DFT results

Task: estimate the DFT (PBEsol) result for a neutral vacancy on the Si sublattice (VSi) in LiTaRuSi (F-43m, no. 216) (pure-element reservoirs, 32-atom supercell).
Answer: formation energy E_f 5.11 eV

Task: estimate the DFT (PBEsol) result for Co₃Ni₈ (C2/m, no. 12).
Answer: longitudinal wave velocity of the polycrystalline aggregate 6.448 km/s, shear sound speed (polycrystalline) 3.533 km/s and θ_D from the mean sound velocity 537.4 K

Q: What does DFT (PBEsol) give for Ni substituting for Fe in Heusler FeCo2Ge (Fm-3m) (12.5% Ni)?
A: The electronic DOS in a window of about ±0.4 eV centered on the Fermi energy is 0.959 states/eV per atom, the DOS spin polarization near E_F is -56.03 %, the net μ_spin per cell is 38.9 μB and the largest local magnetic moment (spin contribution) is 2.853 μB.

Q: What does r2SCAN meta-GGA give for TiRu₂Ni₂Al₃ (Cm, no. 8)?
A: The electronic DOS in a window of about ±0.4 eV centered on the Fermi energy is 0.430 states/eV per atom.

Task: estimate the rSCAN result for C substituting for Ge (CGe) (site 2 of 3) in Sn₂Ge₃Si₇ (Pm, no. 6) (1/6 substitution) (remark: doubtful: it includes the strain energy of another functional's geometry).
Answer: substitution energy E_sub 1.98 eV

Q: What does HSE06 hybrid DFT give for MgSnBi₂ (I-42d, no. 122)?
A: The theoretical energy gap is 0.00 eV.

Q: What does DFT-LDA give for a (110) slab of IrNi₄ (I4/m, no. 87) (t_film = 11.9 Å) (remark: doubtful: it includes the strain energy of another functional's geometry)?
A: The surface energy per unit area is 3.21 J/m2.

Q: What does PBEsol+SOC give for EuCd2Sb2 (P-3m1)?
A: The magnetization M is 1.39 μ_B/atom.
Measurements on it find a saturation moment per atom of 1.4 μB (trigonal, single crystal, in a saturating field, 2 K, isothermal magnetisation).

Task: estimate the HSE06 hybrid DFT result for Cl substituting for O (ClO) (site 3 of 5) in zinc molybdate (ZnMoO₄) (C2/m, no. 12) (1/16 substitution).
Answer: theoretical widest gap in the density of states around E_F 2.585 eV, theoretical HOMO-LUMO energy gap ΔE_HL 2.585 eV and net μ_spin per cell 1 μB
Experimentally, undoped ZnMoO4 (wolframite, P2/c) has a band gap of 3.22 eV.

Task: estimate the DFT (PBEsol) result for Cl substituting for O (site 2 of 2) in TiSn2O6 (P42/mnm) (1 in 24) (remark: doubtful: the moment doesn't fit the electron count, so bands are partly filled on this k-mesh).
Answer: net μ_spin per cell 0.785 μB and largest local magnetic moment (spin contribution) 0.173 μB

Q: What does HISS give for Ta₂WVS₈ (Pmm2, no. 25)?
A: The largest local magnetic moment (spin contribution) is 1.722 μB.

Task: estimate the HSE06 hybrid DFT result for a (010) slab of SrMg₂O₃ (Immm, no. 71) (t_film = 6.2 Å).
Answer: electron affinity (EA) 1.49 eV

Task: estimate the DFT-LDA result for a neutral vacancy on the Te sublattice (VTe) (next to 2 Ga and 4 In) in In₄Ga₃Te₆Se (P-1, no. 2) (pure-element reservoirs, 28-atom supercell) (remark: doubtful: it includes the strain energy of another functional's geometry).
Answer: formation energy E_f 1.38 eV

Q: What does r2SCAN meta-GGA give for Ga4SiGeSe2 (I-4)?
A: The K_0 is 62 GPa.

Task: estimate the MACE-MPA-0 (machine-learned potential) result for a (11-20) slab of ilmenite-type calcium stannate (t_film = 8.3 Å).
Answer: surface energy per unit area 1.16 J/m2

Q: What does PBEsol+D3(BJ) give for a (110) slab of ordered Hg₀.₅Zn₀.₅O (I-42d, no. 122) (t_film = 3.5 Å)?
A: The electron affinity (EA) is 4.14 eV.

Task: estimate the r²SCAN+D3(BJ) result for Bi3SbS2Se4 (Pm).
Answer: average volume per atom 27.6 Å^3/atom

Task: estimate the r2SCAN meta-GGA result for a (11-20) slab of SrFeO₆I (P312, no. 149) (t_film = 10.4 Å) (remark: not the ground state).
Answer: electron affinity (EA) 5.14 eV

Q: What does BEEF-vdW give for Cs₂ThBr₆ (Fm-3m, no. 225) (remark: doubtful)?
A: The orientationally averaged effective hole mass (harmonic average) is 1.945 mₑ.

Task: estimate the HSE06+D3(BJ) result for a neutral W vacancy (site 3 of 3) in NbW3S6Se2 (P3m1) (48-atom cell, from the pure elements) (remark: doubtful: it includes the strain energy of another functional's geometry).
Answer: formation energy E_f 6.42 eV

Q: What does PET-OMat-S (machine-learned potential) give for Si substituting for In (SiIn) (site 2 of 2) in Ti₁₂AgIn₃ (P4/mmm, no. 123) (1/6 substitution)?
A: The substitution energy E_sub is -1.30 eV.

Task: estimate the HSE06 hybrid DFT result for a (100) slab of MgLaRhSi₂ (I-4m2, no. 119) (t_film = 10.3 Å) (remark: doubtful: it includes the strain energy of another functional's geometry).
Answer: surface energy per unit area 1.51 J/m2

Q: What does DFT-LDA give for Ca₂RhZn₃ (P6₃/mmc, no. 194) (remark: doubtful: it includes the strain energy of another functional's geometry)?
A: The formation energy is -0.42 eV/atom.

Q: What does DFT (PBEsol) give for Ni substituting for Ga in Cr2GaC MAX phase (P63/mmc) (1 in 8)?
A: The electronic DOS in a window of about ±0.4 eV centered on the Fermi energy is 0.899 states/eV per atom.

Task: estimate the SevenNet-l3i5+D3(BJ) (machine-learned potential) result for a neutral vacancy on the P sublattice (VP) (site 2 of 6) in In₃GaAl₂P₆ (Cm, no. 8) (pure-element reservoirs, 36-atom supercell).
Answer: formation energy E_f 2.72 eV

Q: What does DFT (PBEsol) give for a neutral vacancy on the Mo sublattice (VMo) (next to 5 Ge and 5 Si) in Mo₃Ge₄Si₂ (C2/m, no. 12) (27-atom supercell)?
A: The electronic DOS in a window of about ±0.4 eV centered on the Fermi energy is 0.205 states/eV per atom.

Task: estimate the r²SCAN+D3(BJ) result for ZrVSnSe₆ (Cm, no. 8).
Answer: electronic DOS in a window of about ±0.2 eV centered on the Fermi energy 0.396 states/eV per atom, DOS spin polarization near E_F 61.29 % and largest local magnetic moment (spin contribution) 1.439 μB

Task: estimate the MACE-MPA-0 (machine-learned potential) result for Ti substituting for Zr (TiZr) (site 3 of 4) in HfZr₄CN₄ (I4mm, no. 107) (1/20 substitution).
Answer: substitution energy E_sub 0.30 eV

Q: What does r2SCAN meta-GGA give for a neutral interstitial B atom (Bᵢ) in LaScNi₁₀ (Pmmm, no. 47) (24-atom supercell)?
A: The electronic DOS in a window of about ±0.4 eV centered on the Fermi energy is 0.883 states/eV per atom, the DOS spin polarization near E_F is -43.30 %, the net μ_spin per cell is 5.908 μB and the largest local magnetic moment (spin contribution) is 0.552 μB.

Q: What does rev-vdW-DF2 give for a (100) slab of La₄GaSb (C2/c, no. 15) (t_film = 12.3 Å)?
A: The work function φ is 2.97 eV.

Task: estimate the HSE06 hybrid DFT result for Sc8P3S4 (C2/m).
Answer: electronic DOS in a window of about ±0.4 eV centered on the Fermi energy 0.319 states/eV per atom

Task: estimate the r2SCAN meta-GGA result for PdNiSn₄ (P4/mmm, no. 123).
Answer: formation energy -0.23 eV/atom